1. alpha-germanium selenide (space group Pnma), ultrathin sheet, number of layers: 3: GLLB-SC calculated band gap 1.6 eV; vs measured: GeSe (Pnma): band gap = 1.26 eV (nanostructure, 4 layers, diffuse reflectance)
2. ZrTaC2 (space group P4/mmm), Mn_Ta, 1 out of 8: DFT (PBEsol) density of states within about 0.4 eV of the Fermi level 0.303 states/eV per atom, spin polarisation near the Fermi level 10.12 %, net spin moment of the cell 2.747 μB, largest spin moment on one atom 3.078 μB
3. CoAl6, (100) film, about 9 Å thick ({310} on the underlying cubic axes), with Cu for the outermost Al: r2SCAN+rVV10 calculated band gap 0.0 eV
4. Li3PSe3S (space group Cm): PBE+D3(BJ) mean electron mass 1.08 m_e
5. TiTaSi2(100) surface (space group Immm), t_film = 7.1 Å: PET-MAD-S 1.6 (machine-learned potential) surface energy 2.1 J/m2
6. MoSi3C4 (space group P3m1): MACE-MPA-0 (machine-learned potential) shear modulus (Hill average) 116.7 GPa, Young's modulus (Hill average) 290.5 GPa, elastic constant C11 360.7 GPa, elastic constant C12 99.86 GPa, elastic constant C13 100.1 GPa, elastic constant C33 388.4 GPa
7. SrCaPBr (space group P4/mmm), (110) surface, 12.3 Å film: DFT (PBE) (remark: doubtful: it includes the strain energy of another functional's geometry) surface energy 0.3 J/m2
8. TaWC (space group P3m1): DFT (PBEsol) energy of formation -0.4 eV/atom
9. lead sulfite (PbSO3) (space group P21/m), (010) face, t_film = 5.3 Å: r2SCAN meta-GGA calculated band gap 3.8 eV
10. RuPt4(001) surface (space group Immm), t_film = 20.7 Å: DFT (PBE) density of states within about 0.2 eV of the Fermi level 1.163 states/eV per atom
11. MgZn4S3O2 (space group Imm2): r2SCAN meta-GGA mean electron mass 0.22 m_e
12. CdZrCSe (space group P3m1): DFT-LDA calculated smallest direct gap 1.073 eV
13. Ni4MgMnSn2 (space group P4/mmm): SevenNet-0 (machine-learned potential) volume 14 Å³/atom
14. In4GaP5 (space group Imm2): DFT (PBEsol) bulk modulus 70 GPa
15. TiNbVTaO8 (space group Pm): DFT (PBEsol) density of states within about 0.4 eV of the Fermi level 0.411 states/eV per atom, spin polarisation near the Fermi level 46.28 %, largest spin moment on one atom 1.741 μB
16. IrCu5Al4 (space group C2/m): DFT (PBE) (remark: doubtful: it includes the strain energy of another functional's geometry) energy of formation -0.2 eV/atom